At the SevenNet-l3i5 (machine-learned potential) level, tetragonal Ba2ZrTiO6 (P4/mmm, No. 123) shows a volume per atom of 14.3 A^3/atom.

In the lab, Cu2ZnSnS4 (I-4) shows a volume of 20.02 Å³/atom (293 K, diffraction). At the PET-OMat-S (machine-learned potential) level, kesterite-type Cu2ZnSnS4 shows a volume per atom of 20.3 A^3/atom.